Calculated properties

Experimentally, TaB2 (P6/mmm) has a density of 12.6 g/cm³ (298 K). Calculations on TaB2 (P63/mmc) with r²SCAN yield a density of 11.49 g/cm³, a mean distance to the nearest neighbour of 1.955 Å, a lattice constant a of 3.045 Å, a lattice constant c of 14.59 Å and a mean distance from the Ta site to its 10 nearest neighbours of 2.414 Å.
Calculations on PtZrS4 (P2/m, No. 10) (uniaxial strain ∥ [010]: +1.5%) with PBE+D3(BJ) yield a longest distance from Zr to its first shell of neighbours of 2.561 Å and a mean transverse strain of -0.472 %.
With GGA-PBEsol, we obtain for ordered Hg0.5Cd0.5S0.5Te0.5 (P3m1, No. 156) (uniaxial strain ∥ [11-20]: +0.75%) (remark: doubtful: the gap is so narrow that the bands may be crossed or inverted) a calculated smallest direct gap of 0.040 eV.
With SevenNet-l3i5 (machine-learned potential), we obtain for TiMo2SiC4 (P3m1) (P3m1 order with 10% unlike pairs) an energy relative to the P3m1 order with 20% unlike pairs of 32.53 meV/atom.
Calculations on Ga4Al2P5Sb (Cm) (+0.8% biaxial strain in the (010) plane) with GGA-PBEsol (remark: doubtful) yield a mean electron mass of 0.35 m_e.
With GGA-PBE, we obtain for Tl3AsSe3 (R3m, No. 160) (under biaxial strain of +2% in the (10-10) plane, other dimensions fixed) a lowest optical phonon at the zone centre (negative if imaginary) of 18.31 cm⁻¹.
With r²SCAN, we obtain for IrAl2 (Fm-3m) a volume of 16.8 Å³/atom.
Experiment gives Si (Fd-3m) a volume of 20.02 Å³/atom (diffraction). With RPBE, we obtain for diamond cubic Si a volume of 20.8 Å³/atom.
With PBE+D3(BJ), we obtain for W3VS8 (Pmm2) (+2.4% shear strain between [001] and [100]) a density of states within about 0.4 eV of the Fermi level of 0.236 states/eV per atom, an energy relative to the unstrained cell of 2.842 meV/atom and a shear stress of 2.225 GPa.
With r²SCAN, we obtain for Zr4CrC2N3 (I4/mmm) (on the lattice of Zr4TiC2N3) a spin polarisation near the Fermi level of 6.61 %.
Calculations on Zn3H4O5 (P-3m1, No. 164) with MACE-MPA-0+D3(BJ) (machine-learned potential) yield a shear modulus (Hill average) of 28.02 GPa, a Young's modulus (Hill average) of 73.77 GPa, an elastic constant C11 of 142.2 GPa, an elastic constant C12 of 83.25 GPa, an elastic constant C13 of 20.55 GPa and an elastic constant C33 of 100.6 GPa.
With GGA-PBE, we obtain for Cd4YPO4 (P4/mmm, No. 123) (under biaxial strain of +1.6% in the (001) plane) (remark: doubtful: the k-mesh, or the interpolation on it, may be too coarse) a density of states at the Fermi level of 0.013 states/eV per atom.
Calculations on MoCoSi (F-43m) (-3% biaxial strain in the (001) plane, other dimensions held) with PET-OMat-S (machine-learned potential) yield an energy relative to the unstrained cell of 36.97 meV/atom and a mean in-plane stress, positive in tension of -15.08 GPa.
With PBE+D3(BJ), we obtain for ordered IrSe1.5Te0.5 (P3m1, No. 156) a density of states within about 0.2 eV of the Fermi level of 0.719 states/eV per atom.
With PBE+D3(BJ), we obtain for WNbS3Se (P3m1) a density of 6.737 g/cm³, a mean distance to the nearest neighbour of 2.457 Å, a lattice constant a of 3.258 Å, a lattice constant c of 12.12 Å and a mean distance from the Nb site to its 6 nearest neighbours of 2.456 Å.
Calculations on BAs (P63/mmc, No. 194) (under biaxial strain of +1% in the (0001) plane, other dimensions fixed) with rev-vdW-DF2 yield an energy relative to the unstrained cell of 4.767 meV/atom and a mean in-plane stress, positive in tension of 4.131 GPa.
With PET-OMAD-S (machine-learned potential), we obtain for a free-standing 2D crystal of SnSe2 a mean in-plane Young's modulus of the sheet of 52.66 N/m.
With HSE06@PBE, we obtain for Cs3BrI2 (C2/m, No. 12) (under biaxial strain of +2% in the (010) plane) a calculated smallest direct gap of 4.839 eV.
With GGA-PBEsol, we obtain for Pt2GeSi (Pmc21) (+1.6% uniaxial strain along [100]) a lattice constant a of 3.711 Å, a lattice constant b of 5.990 Å, a lattice constant c of 5.631 Å, a density of 13.02 g/cm³, a mean distance to the nearest neighbour of 2.440 Å and a shortest distance from Pt to its first shell of neighbours of 2.400 Å.
With PET-MAD-S 1.6+D3(BJ) (machine-learned potential), we obtain for ordered InSe0.5S0.5 (P-6m2, No. 187) a bulk modulus of 31 GPa.
With GGA-PBE, we obtain for Al3As2Sb (Imm2) (+2% biaxial strain in the (001) plane) a calculated smallest direct gap of 1.161 eV.
Calculations on VReS2Te2 (P-6m2) with PBE+D3(BJ) yield an energy of formation of -0.29 eV/atom.
With PET-MAD-S 1.6 (machine-learned potential), we obtain for ZnSnSeTe (P3m1, No. 156) an energy of formation of -0.38 eV/atom.
Calculations on CoLiGe2O6 (C2/c, No. 15) with PBE+U yield a largest spin moment on one atom of 3.110 μB.